Simulation summary

PBEsol run on Pd [Fm-3m], at 8 GPa finished: mean atomic volume = 14.0 Å^3/atom; vs expt.: Pd (Fm-3m) at ambient pressure: volume = 14.75 Å³/atom (diffraction)
PET-MAD-S 1.6 (machine-learned potential) run on α-tantalum hemicarbide, -2.4% biaxial strain in the (0001) plane finished: mean atomic volume = 13.4 Å^3/atom; vs expt.: unstrained Ta2C (P-3m1): volume = 13.77 Å³/atom (293 K, diffraction)
PET-MAD-S 1.6+D3(BJ) (machine-learned potential) run on MgZnSSe [P3m1], at 3 GPa finished: mean atomic volume = 21.4 Å^3/atom
PBE run on TaW2Ti intermetallic [Pmmm] finished: mean atomic volume = 16.6 Å^3/atom